DFT results

With PET-OMat-S (machine-learned potential), we obtain for tetragonal TiCuCoAl (space group P4mm, No. 99) a lowest zone-centre optic mode frequency (negative when imaginary) of 142.6 cm^-1. Calculations on B2 MgAg (pressure: 5 GPa) with DFT-LDA yield an electronic density of states near the Fermi level (within about 0.2 eV) of 0.259 states/eV per atom and a Fermi velocity averaged over the Fermi surface of 12.95 10⁵ m/s. Calculations on alpha-GeTe (space group R3m) with PBE0@PBE yield a computed E_gap of 1.27 eV. In experiments on GeTe (R3m), the optical gap is 0.8 eV (crystalline, approximate absorption edge, probably Burstein-shifted above the true gap). Calculations on cubic aluminum phosphide (pressure: 1.5 GPa) with r²SCAN yield an electron effective mass of 0.32 m_e. With GGA-PBEsol, we obtain for rhombohedral NaNCO (space group R3m, No. 160) a heat of formation of -0.97 eV per atom. Experimentally, NaNCO (R3m) has a formation enthalpy of -405 kJ/mol (298.15 K, critically evaluated thermochemical data). Calculations on cubic LiGaGe (space group F-43m, No. 216) with PET-OMAD-S (machine-learned potential) yield a polycrystalline longitudinal elastic wave velocity vl of 4.637 km s⁻¹, a polycrystalline transverse sound velocity of 2.776 km s⁻¹ and an elastic-constant Debye temperature TD of 352.5 K. Calculations on tetragonal Ta3Ru2Al (space group P4/mmm, No. 123) with vdW-DF-C09 yield a computed E_gap of 0.00 eV. Calculations on NaBr (space group Fm-3m) (on the lattice of AgBr) with HSE06@PBE yield a computed Eg^dir of 5.809 eV. When unstrained NaBr (Fm-3m) is measured, the band gap is 7.4 eV.